Relaxed structures from a DFT study of Ca on Zr's site in ZrO2 (P42/nmc)

They can include metastable forms and reference structures, such as a clean host or a free molecule. Learned potentials proposed many of the starting structures, and made any amorphous part.

A periodic cell (CaO40Zr19), relaxed in r2SCAN with forces of up to 0.29 eV/Å left:
60
Lattice="3.6008 7.2017 -5.2272 3.6008 7.2017 5.2272 7.2017 -3.6008 -5.2272" pbc="T T T"
O 9.87 2.474 -8.146
O 8.166 4.517 -7.635
Zr 6.298 4.537 -6.564
Zr 9.83 4.624 -6.443
O 6.388 2.685 -5.605
O 9.8 2.771 -5.577
O 6.092 6.407 -5.46
O 9.899 6.413 -5.463
O 13.773 9.918 -5.526
O 8.041 8.158 -5.075
O 8.13 1.003 -5.034
O 4.626 4.352 -5.043
O 8.042 4.642 -5.037
O 11.709 8.179 -5.031
Zr 4.477 2.569 -3.964
Zr 8.088 2.827 -4.006
Zr 11.735 6.342 -3.958
Zr 8.147 -0.628 -3.868
Zr 4.523 5.992 -3.883
Zr 8.089 6.437 -3.904
O 4.354 8.081 -3.868
Zr 8.12 9.908 -3.916
Zr 11.717 9.915 -3.925
O 6.301 2.636 -2.963
O 9.877 2.77 -2.961
O 9.924 10.089 -2.95
O 6.326 6.2 -2.86
O 9.88 6.151 -2.9
O 6.349 10.02 -2.855
O 6.317 -0.819 -2.837
O 2.706 2.664 -2.844
O 8.283 8.123 -2.532
O 4.524 0.92 -2.428
O 8.14 0.95 -2.383
O 4.499 4.43 -2.379
O 8.044 4.428 -2.408
O 4.404 8.041 -2.395
O 11.631 8.024 -2.426
O 8.117 11.818 -2.381
Zr 2.783 0.91 -1.381
Zr 6.323 0.973 -1.364
Zr 9.834 4.446 -1.436
Zr 2.639 4.51 -1.309
Zr 6.284 4.534 -1.323
Zr 9.92 8.015 -1.299
Ca 6.378 8.068 -1.289
Zr 6.352 11.665 -1.297
O 2.415 2.599 -0.256
O 6.25 2.747 -0.294
O 10.152 6.194 -0.275
O 6.273 6.12 -0.098
O 6.296 9.998 -0.13
O 4.266 4.477 0.235
O 8.235 4.456 0.182
O 8.256 7.993 0.22
O 4.394 8.117 0.282
Zr 8.129 6.215 1.3
Zr 4.536 6.3 1.308
O 6.374 6.306 2.393
O 4.53 8.027 2.979

A periodic cell (CaO96Zr47), relaxed in r2SCAN:
144
Lattice="0 -7.2017 10.4544 7.2017 -10.8025 0 7.2017 10.8025 0" pbc="T T T"
O 8.07 -6.142 0.234
O 8.097 -2.679 0.24
O 4.397 0.892 0.185
O 8.09 7.907 0.241
O 4.601 -6.362 0.279
O 11.781 -2.669 0.287
O 4.391 -2.639 0.273
O 8.102 0.892 0.266
O 11.769 0.882 0.258
O 4.384 4.417 0.284
O 8.103 4.455 0.272
O 7.963 -9.92 1.32
Zr 4.493 -4.489 1.284
Zr 11.688 -4.535 1.306
Zr 4.505 -0.864 1.336
Zr 8.107 -0.9 1.327
Zr 11.698 -0.911 1.35
Zr 8.109 2.672 1.335
Zr 11.711 2.687 1.336
Zr 8.106 -7.821 1.364
Zr 8.11 -4.399 1.352
Zr 0.906 -1.213 1.371
Zr 4.515 2.64 1.353
Zr 8.1 6.175 1.373
O 2.694 -4.54 2.339
O 6.309 -4.522 2.333
O 6.307 -1.019 2.33
O 6.28 -8.049 2.39
O 9.924 -7.994 2.361
O 9.889 -4.507 2.36
O 2.729 -1.044 2.362
O 13.476 -1.014 2.386
O 9.898 -0.911 2.364
O 9.904 2.664 2.351
O 6.318 2.784 2.352
O 6.307 6.285 2.352
O 4.654 0.888 2.736
O 8.011 -9.945 2.79
O 4.473 -6.291 2.88
O 8.097 -6.296 2.891
O 4.514 -2.79 2.903
O 11.671 -2.759 2.898
O 0.9 -2.744 2.904
O 8.118 -2.721 2.884
O 8.076 0.88 2.874
O 11.683 0.875 2.882
O 4.518 4.545 2.905
O 8.122 4.494 2.937
Zr 9.931 -6.358 3.943
Zr 6.267 -6.303 3.929
Zr 6.3 -2.706 3.93
Zr 13.469 -2.716 3.946
Ca 2.761 0.881 3.942
Zr 6.284 0.898 3.946
Zr 6.194 -9.915 3.991
Zr 2.721 -6.272 3.964
Zr 2.737 -2.664 3.95
Zr 9.902 -2.737 3.954
Zr 9.864 0.896 3.952
Zr 6.294 4.495 3.958
O 6.377 -0.904 4.946
O 6.21 -11.72 4.971
O 6.211 -8.107 4.966
O 9.894 -4.552 4.984
O 2.694 -4.466 4.988
O 6.3 -4.506 4.958
O 13.495 -4.514 4.98
O 9.905 -0.918 4.962
O 6.361 2.688 4.968
O 9.914 2.707 4.959
O 9.901 -8.001 5.122
O 2.697 -1.033 5.137
O 4.48 -9.915 5.5
O 7.987 -9.919 5.451
O 4.484 -6.281 5.48
O 8.002 -6.321 5.499
O 11.774 -6.322 5.498
O 0.793 -2.708 5.518
O 4.589 -2.695 5.504
O 8.122 -2.723 5.509
O 11.672 -2.73 5.507
O 4.604 0.88 5.523
O 8.159 0.903 5.518
O 8.117 4.51 5.61
Zr 8.125 -11.699 6.528
Zr 4.511 -8.095 6.521
Zr 8.13 -8.136 6.506
Zr 11.649 -8.129 6.534
Zr 4.511 -4.487 6.523
Zr 8.095 -4.526 6.52
Zr 11.684 -4.527 6.53
Zr 8.088 -0.912 6.536
Zr 0.879 -4.469 6.58
Zr 4.454 -0.901 6.561
Zr 11.698 -0.925 6.552
Zr 8.079 2.684 6.581
O 6.299 -11.73 7.578
O 9.879 -8.157 7.643
O 2.713 -8.07 7.584
O 6.31 -8.127 7.566
O 2.719 -4.551 7.587
O 6.304 -4.491 7.578
O 9.884 -4.489 7.58
O 13.464 -4.541 7.597
O 6.296 -0.904 7.579
O 9.886 -0.893 7.582
O 6.263 2.722 7.59
O 9.882 -11.707 7.66
O 4.552 -6.317 8.049
O 8.1 -13.555 8.117
O 4.481 -9.9 8.106
O 8.094 -9.929 8.091
O 8.106 -6.307 8.104
O 11.629 -6.318 8.084
O 4.473 -2.722 8.119
O 8.089 -2.695 8.128
O 11.698 -2.707 8.114
O 4.493 0.884 8.13
O 8.088 0.926 8.119
O 0.877 -6.318 8.325
Zr 6.287 -9.886 9.116
Zr 2.782 -6.315 9.079
Zr 6.32 -6.314 9.131
Zr 13.391 -6.324 9.113
Zr 6.281 -2.736 9.137
Zr 9.896 -2.729 9.132
Zr 6.292 -13.498 9.168
Zr 2.689 -9.916 9.164
Zr 9.891 -9.903 9.155
Zr 9.866 -6.319 9.174
Zr 2.686 -2.712 9.188
Zr 6.291 0.872 9.17
O 6.491 -15.361 10.205
O 6.199 -11.652 10.168
O 9.968 -11.68 10.222
O 2.44 -8.055 10.197
O 6.275 -8.088 10.186
O 9.918 -8.102 10.228
O 2.424 -4.577 10.195
O 6.271 -4.536 10.199
O 9.93 -4.52 10.198
O 6.196 -0.968 10.184
O 9.995 -0.953 10.173
O 6.5 2.721 10.205

A periodic cell (CaO40Zr19), relaxed in HSE06 with forces of up to 0.25 eV/Å left:
60
Lattice="3.6008 7.2017 -5.2272 3.6008 7.2017 5.2272 7.2017 -3.6008 -5.2272" pbc="T T T"
O 9.868 2.452 -8.164
O 8.168 4.526 -7.622
Zr 6.297 4.534 -6.562
Zr 9.822 4.628 -6.435
O 6.399 2.687 -5.622
O 9.791 2.778 -5.597
O 6.096 6.402 -5.469
O 9.899 6.415 -5.474
O 13.77 9.908 -5.543
O 8.037 8.16 -5.061
O 8.135 1.005 -5.021
O 4.633 4.35 -5.027
O 8.05 4.642 -5.029
O 11.697 8.179 -5.018
Zr 4.474 2.571 -3.955
Zr 8.09 2.828 -4.01
Zr 11.737 6.347 -3.956
Zr 8.147 -0.625 -3.875
Zr 4.525 5.991 -3.885
Zr 8.1 6.441 -3.904
O 4.35 8.08 -3.856
Zr 8.12 9.911 -3.919
Zr 11.717 9.914 -3.924
O 6.304 2.63 -2.981
O 9.88 2.781 -2.978
O 9.924 10.107 -2.97
O 9.885 6.147 -2.91
O 6.334 6.188 -2.874
O 6.35 10.027 -2.868
O 6.316 -0.812 -2.846
O 2.704 2.66 -2.85
O 8.295 8.119 -2.526
O 4.523 0.933 -2.418
O 8.143 0.931 -2.377
O 4.499 4.447 -2.37
O 8.047 4.414 -2.397
O 4.391 8.032 -2.418
O 11.628 8.022 -2.409
O 8.118 11.814 -2.365
Zr 2.785 0.909 -1.378
Zr 6.325 0.972 -1.374
Zr 9.835 4.443 -1.441
Zr 2.638 4.515 -1.309
Zr 6.289 4.537 -1.329
Zr 9.92 8.014 -1.291
Ca 6.376 8.068 -1.291
Zr 6.349 11.658 -1.294
O 2.412 2.604 -0.266
O 6.244 2.747 -0.317
O 10.138 6.196 -0.285
O 6.271 6.11 -0.101
O 6.294 10.003 -0.129
O 8.243 4.455 0.199
O 8.254 7.999 0.235
O 4.256 4.482 0.25
O 4.387 8.118 0.305
Zr 8.128 6.216 1.302
Zr 4.54 6.296 1.317
O 6.375 6.308 2.388
O 4.531 8.023 3.004

A periodic cell (CaO40Zr19), relaxed in DD-RSH-CAM:
60
Lattice="3.6008 7.2017 -5.2272 3.6008 7.2017 5.2272 7.2017 -3.6008 -5.2272" pbc="T T T"
O 9.862 2.438 -8.18
O 8.173 4.534 -7.611
Zr 6.296 4.536 -6.563
Zr 9.821 4.633 -6.429
O 6.409 2.688 -5.643
O 9.78 2.779 -5.614
O 13.767 9.901 -5.554
O 6.098 6.401 -5.478
O 9.891 6.421 -5.483
O 8.135 1.004 -5.006
O 4.642 4.345 -5.012
O 8.059 4.648 -5.019
O 8.028 8.164 -5.047
O 11.687 8.178 -5.008
Zr 4.469 2.565 -3.954
Zr 8.092 2.835 -4.017
Zr 11.736 6.349 -3.955
Zr 8.152 -0.627 -3.868
Zr 4.526 5.987 -3.882
Zr 8.104 6.447 -3.902
Zr 8.122 9.917 -3.921
Zr 11.719 9.912 -3.933
O 4.353 8.078 -3.839
O 6.305 2.624 -2.999
O 9.882 2.787 -2.994
O 9.927 10.121 -2.993
O 6.313 -0.802 -2.857
O 2.703 2.654 -2.859
O 9.884 6.135 -2.923
O 6.34 6.184 -2.878
O 6.357 10.024 -2.871
O 8.301 8.119 -2.517
O 4.522 0.939 -2.404
O 8.148 0.924 -2.364
O 8.047 4.405 -2.386
O 4.5 4.451 -2.356
O 4.383 8.025 -2.42
O 11.62 8.02 -2.397
O 8.118 11.82 -2.354
Zr 2.783 0.911 -1.375
Zr 6.328 0.973 -1.38
Zr 9.835 4.44 -1.44
Zr 2.63 4.52 -1.31
Zr 6.292 4.537 -1.336
Zr 9.92 8.011 -1.282
Ca 6.37 8.068 -1.291
Zr 6.354 11.656 -1.295
O 2.409 2.604 -0.273
O 6.234 2.751 -0.337
O 10.139 6.197 -0.294
O 6.274 6.105 -0.108
O 6.29 10.008 -0.137
O 8.248 4.452 0.211
O 8.249 7.999 0.243
O 4.244 4.488 0.265
O 4.388 8.119 0.319
Zr 8.134 6.21 1.299
Zr 4.548 6.298 1.321
O 6.381 6.315 2.378
O 4.531 8.016 3.024
